First-principles data

HSE06 hybrid DFT run on In8Ga16AsN23 (Pm) finished: net magnetic moment μ = 0.00 Bohr magnetons per atom
r2SCAN meta-GGA run on NiIrGa3 (P3m1) finished: G = 63 GPa, tensile modulus = 168 GPa
r2SCAN meta-GGA run on Pb3Ta4O13 (R3m) finished: E_f = -2.63 eV per atom
RPBE run on HfZrN2(110) (P4/mmm), slab: large finished: E_ad of H using RPBE = -0.33 eV
r2SCAN meta-GGA run on Mg4Be6O(PO4)6 (P23) finished: density ρ = 2.46 g cm⁻³, signed distance to the hull of all other phases (positive above) = 54 meV atom⁻¹, cohesive energy (E_coh) = 5.68 eV per atom
r2SCAN meta-GGA run on Zr2Ge3Te (Cmcm) finished: bulk modulus K = 51 GPa
r2SCAN meta-GGA run on CsTi9N12 (C2/m) finished: net magnetic moment μ = 0.00 Bohr magnetons per atom
r2SCAN meta-GGA run on KSr3SbO6 (R-3c) finished: E_f = -2.50 eV per atom
r2SCAN+rVV10 run on Al4BiSb3(210) (Pmn21) finished: γ_surf = 0.63 J/m²
r2SCAN+rVV10 run on LaB2C2 (P4/mbm) finished: net magnetic moment μ = 0.00 Bohr magnetons per atom
r2SCAN meta-GGA run on D03 triiron silicide finished: G = 49 GPa, tensile modulus = 136 GPa [lab value: shear modulus = 88 GPa (experimental value quoted from Rausch and Kayser), Young's modulus = 203.07 GPa]
r2SCAN+U run on CeP2O7 (P212121) finished: volume per atom = 16.5 Å³/atom
r2SCAN meta-GGA run on LaPd2Ge (Pnma) finished: surface energy γ of the lowest-energy face in its most stable termination = 1.05 J/m², Pd fraction of the lowest-energy surface in top view = 49 %
r2SCAN meta-GGA run on Pd3Pb3Bi4(102) (P4/m) finished: γ_surf = 0.49 J/m²
r2SCAN meta-GGA run on ThMo4Ge2 (Pnnm) finished: net magnetic moment μ = 0.00 Bohr magnetons per atom
r2SCAN+rVV10 run on CsAsSeS5 (P1) finished: bulk modulus K = 12 GPa
HSE06 hybrid DFT run on Mg2GaSbO6 (R3) finished: computed band gap = 5.11 eV
r2SCAN meta-GGA run on Nb6Ir2B9 (Fmmm) finished: E_f = -0.69 eV per atom
r2SCAN meta-GGA run on germanium arsenide (P-3m1) finished: net magnetic moment μ = 0.00 Bohr magnetons per atom
r2SCAN meta-GGA run on WCoB (Pnma) finished: volume per atom = 10.1 Å³/atom [lab value: volume = 10.20 Å³/atom (diffraction)]
DFT (PBEsol) run on RbNi2P4 (I4/mmm) finished: volume per atom = 17.2 Å³/atom
HSE06 hybrid DFT run on Ca5ZnO6 (C2/m) finished: computed smallest valence-to-conduction band separation at the same k-point = 5.15 eV
r2SCAN meta-GGA run on Co4Ni5 (I4/mmm) finished: E_f = 0.00 eV per atom
HSE06 hybrid DFT run on Mg3B2N4 (P2/c) finished: E_f = -0.93 eV per atom